Computed values

With HSE06@PBE, we obtain for the (100) surface of GeHfO4 (Cmmm) (9.8 Å film) an electron affinity χ of 6.65 eV.

Calculations on wurtzite aluminum nitride(10-10) surface (P63mc) (10.8 Å film) with DFT (PBE) yield an electron affinity χ of 3.04 eV. Experiment gives AlN (P63mc) an electron affinity of 1.9 eV.

Calculations on 4H-germanium(10-10) surface (13.9 Å film, hydrogen-capped) with r2SCAN+D3(BJ) yield an electron affinity χ of 3.55 eV.

Calculations on β-gallia(100) surface (12.1 Å film) with HSE06@PBE yield an electron affinity χ of 4.74 eV. In the lab, it shows an electron affinity of 4 eV (single crystal, (100) face, photoemission spectroscopy).

Calculations on Mg5O6Zn(100) surface (C2/m) (6.3 Å film) with r2SCAN meta-GGA yield an electron affinity χ of 1.58 eV.

Calculations on GeN4Si2(010) surface (P21/m) (7.4 Å film) with revPBE yield an electron affinity χ of 4.44 eV.

Calculations on a 2D slab of monoclinic indium monoselenide (C2/m) (3 layers) with DFT-LDA yield an electron affinity χ of 4.49 eV. In experiments on InSe (layered, R3m), the electron affinity is 4.45 eV (few layers).

With revPBE, we obtain for a 2D slab of S8Sn2TiZr an electron affinity χ of 6.14 eV.

With HSE06@PBE, we obtain for AsGaInP(010) surface (Cm) (10.3 Å film) an electron affinity χ of 3.85 eV.

With HSE06@PBE, we obtain for 4H-silicon carbide(10-10) surface (10.7 Å film, hydrogen-capped) an electron affinity χ of 2.02 eV.

Calculations on a Si substitutional on B (Si_B) in a sheet of BN (boron nitride) (25% Si) with revPBE+D3(BJ) (remark: doubtful) yield an electron affinity χ of 3.47 eV.

With HSE06 hybrid DFT, we obtain for H3Li2Rb(11-20) surface (P-3m1) (10.0 Å film) (remark: doubtful: the cells may differ in a second way, such as a distortion that only some of them made, so their differences needn't come from the stated change) an electron affinity χ of 0.87 eV.

Calculations on AlAs2Ga2Sb(100) surface (I-4m2) (8.4 Å film) with PBE+D3(BJ) yield an electron affinity χ of 3.98 eV.

Calculations on orthorhombic magnesium silicon nitride(100) surface (Pna21) (13.2 Å film) with PBEsol+D3 yield an electron affinity χ of 2.37 eV.

Calculations on ordered Si0.5Ge0.5O2(100) surface (Cmmm) (6.1 Å film) with revPBE yield an electron affinity χ of 4.96 eV.

With DFT (PBE), we obtain for As2CaZn2(11-20) surface (P-3m1) (8.4 Å film) an electron affinity χ of 3.28 eV.

Calculations on a 2D slab of In12SSe10Te with DFT (PBEsol) yield an electron affinity χ of 4.27 eV.

With WC, we obtain for the (010) surface of LiCoF4 (P21/c) (9.6 Å film) (remark: not the ground state) an electron affinity χ of 7.54 eV.

With DFT (PBE), we obtain for the (11-20) surface of Li2TaNbO6 (R-3) (7.8 Å film) an electron affinity χ of 4.20 eV.

With rev-vdW-DF2, we obtain for a sheet of Ge2SbAlSe5 (P3m1) (1 layer) (remark: doubtful) an electron affinity χ of 4.23 eV.

With revPBE, we obtain for AlGa2N3(010) surface (Imm2) (9.5 Å film) an electron affinity χ of 3.68 eV.

With HSE06@PBE, we obtain for zinc-blende indium(III) phosphide(110) surface (F-43m) (12.5 Å film) an electron affinity χ of 3.79 eV. Experiment gives the (110) surface of InP (F-43m) an electron affinity of 4.38 eV (single crystal, (110) face, photoelectric threshold minus gap).

With DFT (PBE), we obtain for a 2D slab of Ge2S7SeSn2 (remark: doubtful) an electron affinity χ of 5.55 eV.

Calculations on the (10-10) surface of MgZnO2 (R-3m) (5.3 Å film) with PBE+D3 yield an electron affinity χ of 3.99 eV.

With HSE06@PBE, we obtain for LaNbO8Si2(100) surface (I-4m2) (3.4 Å film) an electron affinity χ of 4.45 eV.

With PBE+D3(BJ), we obtain for a 2D slab of SnO (stannous oxide) (Pmn21) (2 layers) an electron affinity χ of 3.13 eV. In experiments on SnO (P4/nmm), the electron affinity is 3.8 eV (printed film about 4 nm thick, UPS).

Calculations on a sheet of Sb4Se3Te3 (Pm) (1 layer) with DFT-LDA (remark: doubtful) yield an electron affinity χ of 4.16 eV.

Calculations on ordered Sc0.6In0.4N(110) surface (I4/mmm) (4.5 Å film) with DFT-LDA yield an electron affinity χ of 3.88 eV.

Calculations on a 2D slab of BiSb3Se3Te3 (Cm) (1 layer) with PBE0@PBE yield an electron affinity χ of 4.14 eV.

Calculations on ordered InP0.5Sb0.5(11-20) surface (R3m) (4.4 Å film) with DFT-LDA yield an electron affinity χ of 3.64 eV.

Calculations on a 2D slab of BrGe2N (Pmn21) (2 layers) with optB88-vdW yield an electron affinity χ of 4.50 eV.

With DFT (PBEsol), we obtain for a (110)-oriented surface of gray tin (tin) (11.5 Å film, hydrogen-capped) an electron affinity χ of 4.10 eV.